Simulation summary

With DFT-r2SCAN, we obtain for Y3Au2Ga4 [C2/m, monoclinic] a volume per atom of 20.7 Å3/atom.

With DFT-r2SCAN, we obtain for SrRu2Ga2B [P4/mmm, tetragonal] a volume per atom of 16.7 Å3/atom.

Calculations on Mg3MnCo8 [R3m, rhombohedral] with DFT-r2SCAN yield a volume per atom of 13.0 Å3/atom.

Calculations on BaLu2Se4 [Pnma, orthorhombic] with r2SCAN+rVV10 yield a volume per atom of 27.4 Å3/atom. As measured, it has a volume of 27.54 Å³/atom (293 K, diffraction).

With DFT-r2SCAN, we obtain for Rh3GeBi2 [Cmc21, orthorhombic] a volume per atom of 19.0 Å3/atom.

Calculations on Sc6FeRu5 [Immm, orthorhombic] with DFT-r2SCAN yield a volume per atom of 16.4 Å3/atom.

Calculations on C10H7Br5O2 [Cc, monoclinic] with r2SCAN+rVV10 yield a volume per atom of 13.8 Å3/atom. Experimentally, it has a volume of 14.30 Å³/atom (90 K, diffraction).

With r2SCAN+U, we obtain for Li2MgFeF6 [P1, triclinic] a volume per atom of 10.3 Å3/atom.

Calculations on CaFe(NO)(CN)5·4H2O [P-1] with r2SCAN+rVV10 yield a volume per atom of 11.5 Å3/atom. In experiments on CaFe(NO)(CN)5·4H2O (P-1), the volume is 12.40 Å³/atom (diffraction).

With DFT-r2SCAN, we obtain for Hf4Ru7As6 [Im-3m, cubic] a volume per atom of 15.7 Å3/atom.

Calculations on La2CuFeO6 [C2/m, monoclinic] with r2SCAN+U yield a volume per atom of 11.8 Å3/atom.

Calculations on Rb2NaVSe4 [Fddd] with r2SCAN+rVV10 yield a volume per atom of 32.7 Å3/atom.

With DFT-r2SCAN, we obtain for Ir2CuSi [Fm-3m] a volume per atom of 12.7 Å3/atom.

With r2SCAN+U, we obtain for K5UBr8 [I-4, tetragonal] a volume per atom of 32.5 Å3/atom.

With DFT-r2SCAN, we obtain for Na2PbP4O12 [P4/nbm] a volume per atom of 12.9 Å3/atom.

With DFT-r2SCAN, we obtain for Hf3InB [Pm-3m] a volume per atom of 19.3 Å3/atom.

Calculations on Ba5Mg19Si12 [P-62m, hexagonal] with DFT-r2SCAN yield a volume per atom of 23.1 Å3/atom.

Calculations on Y2Ir4AlSi3 [P-4m2, tetragonal] with DFT-r2SCAN yield a volume per atom of 16.8 Å3/atom.

With DFT-r2SCAN, we obtain for Tl2U3NpO12 [R-3m, rhombohedral] a volume per atom of 20.0 Å3/atom.

Calculations on Ta2IrB2 [P4/mbm, tetragonal] with DFT-r2SCAN yield a volume per atom of 11.9 Å3/atom.

With DFT-r2SCAN, we obtain for Sc3AlB4 [Pmmm, orthorhombic] a volume per atom of 12.2 Å3/atom.

With DFT-r2SCAN, we obtain for Hf4Ag3Au [P4mm, tetragonal] a volume per atom of 19.3 Å3/atom.

With DFT-r2SCAN, we obtain for Ba3MgZn3 [Cmcm, orthorhombic] a volume per atom of 33.2 Å3/atom.

Calculations on Na5AcO4 [C2/m] with DFT-r2SCAN yield a volume per atom of 14.7 Å3/atom.

Calculations on zirconium nickel tin (ZrNiSn) [P63mc, hexagonal] with DFT-r2SCAN yield a volume per atom of 18.5 Å3/atom. In experiments on ZrNiSn (F-43m), the volume is 18.91 Å³/atom (diffraction).

With DFT-r2SCAN, we obtain for Ba2ErRuO6 [Fm-3m, cubic] a volume per atom of 14.4 Å3/atom.

Calculations on CuMoO3F2 [P21/m, monoclinic] with r2SCAN+U yield a volume per atom of 12.7 Å3/atom.

Calculations on La2MgSnO6 [R-3, rhombohedral] with DFT-r2SCAN yield a volume per atom of 12.9 Å3/atom.

Calculations on CaRhIrP2 [P3221, trigonal] with DFT-r2SCAN yield a volume per atom of 17.7 Å3/atom.

With DFT-r2SCAN, we obtain for Ti2NbAuC [P4/mmm] a volume per atom of 14.9 Å3/atom.

Calculations on MnIrGa [Pnma, orthorhombic] with DFT-r2SCAN yield a volume per atom of 14.1 Å3/atom.

With DFT-r2SCAN, we obtain for Ca2NiSn8 [P4/mmm] a volume per atom of 24.9 Å3/atom.